Benchmark for Bi3S3O2 (I4/mmm)

### Lattice constant a
| source | value | notes |
|---|---|---|
| expt. | 3.967 Å | diffraction |
| r2SCAN+D3(BJ) | 3.933 Å | calculated |
| rVV10 | 3.998 Å | calculated |
| HSE06+D3 | 3.916 Å | calculated |
| rev-vdW-DF2 | 3.958 Å | calculated |

### Lattice constant c
| source | value | notes |
|---|---|---|
| expt. | 41.285 Å | diffraction |
| r2SCAN+D3(BJ) | 42.43 Å | calculated |
| rev-vdW-DF2 | 42.56 Å | calculated |
| HSE06+D3 | 42.58 Å | calculated |
| rVV10 | 43.19 Å | calculated |

### Volume
| source | value | notes |
|---|---|---|
| expt. | 20.31 Å³/atom | diffraction |
| r2SCAN+rVV10 | 20.54 Å³/atom | calculated |
| HSEsol | 20.07 Å³/atom | calculated |
| r2SCAN+D4 | 20.6 Å³/atom | calculated |
| rVV10 | 21.57 Å³/atom | calculated |
| DFT (LDA) | 20.06 Å³/atom | calculated |
| PET-OMAD-S+D3(BJ) (machine-learned potential) | 19.59 Å³/atom | calculated |
| r2SCAN+D3(BJ) | 20.51 Å³/atom | calculated |
| rev-vdW-DF2 | 20.84 Å³/atom | calculated |
| r2SCAN+D3(BJ)-ATM | 20.59 Å³/atom | calculated |
| SevenNet-0+D3(BJ) (machine-learned potential) | 20.54 Å³/atom | calculated |
| DFT (r2SCAN) | 20.88 Å³/atom | calculated |
| HSE06+D3 | 20.4 Å³/atom | calculated |
| PET-OMat-S+D3(BJ) (machine-learned potential) | 20.44 Å³/atom | calculated |
| HSE06+D3(BJ) | 19.78 Å³/atom | calculated |